Calculations on Ti2SiN4 [I-42d] with PBE yield a mass per unit volume of 3.868 g/cm3, a ⟨d_NN⟩ of 1.791 Å, an a-axis length of 6.977 Å, a lattice constant c of 6.345 Å and a mean distance between the titanium site and the 4 closest atoms of 1.979 Å.
With PBEsol, we obtain for LaBiFe2O6 [R32] a volume of 11.2 Å3/atom.
With Tersoff (force field), we obtain for Si [C2/m] (+2.4% [100] uniaxial strain) a lowest zone-centre optic mode frequency (negative when imaginary) of 98.07 cm^-1.
Calculations on BaTiO3 [I4/m] (+1% equibiaxial strain in (001)) with PBE yield a volume of 15.9 Å3/atom. In experiments on unstrained BaTiO3 (R3m), the volume is 12.84 Å³/atom (diffraction).